First-principles data

With OFR2, we obtain for chalcopyrite ZnGeP2 [I-42d] an isotropic shear modulus of 52.6 GPa, an isotropic Young's modulus of 130 GPa, an isotropic Poisson's ratio of 0.235, an elastic constant C11 of 130 GPa, an elastic constant C12 of 55.8 GPa and an elastic constant C13 of 58.4 GPa.
Calculations on tetragonal zircon BiVO4 [I41/amd] with PBEsol yield an isotropic shear modulus of 36.8 GPa, an isotropic Young's modulus of 100 GPa, an isotropic Poisson's ratio of 0.362, an elastic constant C11 of 198 GPa, an elastic constant C12 of 44.7 GPa and an elastic constant C13 of 89.0 GPa.
In experiments on BeAl2O4 (Pnma), the shear modulus is 160 GPa (chrysoberyl, single crystal, 298 K, isotropic average), the Young's modulus is 470 GPa (chrysoberyl, single crystal, approximate value) and the Poisson's ratio is 0.3. Calculations on chrysoberyl (BeAl2O4) with vdW-DF2 yield an isotropic shear modulus of 140 GPa, an isotropic Young's modulus of 341 GPa, an isotropic Poisson's ratio of 0.220, an elastic constant C11 of 386 GPa, an elastic constant C12 of 109 GPa and an elastic constant C13 of 87.5 GPa.
In experiments on ZnTe (F-43m), the shear modulus is 23.4 GPa, the Young's modulus is 61.1 GPa, the Poisson's ratio is 0.3, the C11 is 71.3 GPa (cubic) and the C12 is 40.9 GPa (cubic). Calculations on zincblende ZnTe with rVV10 yield an isotropic shear modulus of 21.2 GPa, an isotropic Young's modulus of 54.8 GPa, an isotropic Poisson's ratio of 0.291, an elastic constant C11 of 61.8 GPa, an elastic constant C12 of 34.7 GPa and an elastic constant C13 of 34.7 GPa.
In experiments on W (Im-3m), the shear modulus is 150 GPa, the Young's modulus is 407 GPa (wire), the Poisson's ratio is 0.288 (bcc alpha-W, surface Brillouin spectroscopy), the C11 is 515 GPa (bcc, 298 K) and the C12 is 198 GPa (bcc). Calculations on W [Im-3m] with HSEsol yield an isotropic shear modulus of 186 GPa, an isotropic Young's modulus of 473 GPa, an isotropic Poisson's ratio of 0.275, an elastic constant C11 of 619 GPa, an elastic constant C12 of 216 GPa and an elastic constant C13 of 216 GPa.
Experimentally, HgTe (F-43m) has a shear modulus of 14.7 GPa, a Young's modulus of 39.4 GPa (290 K, Hill average from single-crystal stiffnesses), a Poisson's ratio of 0.35 (290 K, Hill average from single-crystal stiffnesses), a C11 of 53.6 GPa (cubic) and a C12 of 38.1 GPa (zincblende, 290 K). Calculations on zincblende HgTe with PBE yield an isotropic shear modulus of 13.1 GPa, an isotropic Young's modulus of 34.9 GPa, an isotropic Poisson's ratio of 0.330, an elastic constant C11 of 44.0 GPa, an elastic constant C12 of 29.3 GPa and an elastic constant C13 of 29.3 GPa.
Measurements on CuGaTe2 (I-42d) find a Young's modulus of 60.4 GPa (chalcopyrite, ultrasound). With LDA, we obtain for chalcopyrite CuGaTe2 [I-42d] an isotropic shear modulus of 28.9 GPa, an isotropic Young's modulus of 75.1 GPa, an isotropic Poisson's ratio of 0.297, an elastic constant C11 of 86.8 GPa, an elastic constant C12 of 49.8 GPa and an elastic constant C13 of 49.2 GPa.
Calculations on perovskite YTiO3 with SCAN yield an isotropic shear modulus of 84.4 GPa, an isotropic Young's modulus of 221 GPa, an isotropic Poisson's ratio of 0.311, an elastic constant C11 of 322 GPa, an elastic constant C12 of 155 GPa and an elastic constant C13 of 166 GPa.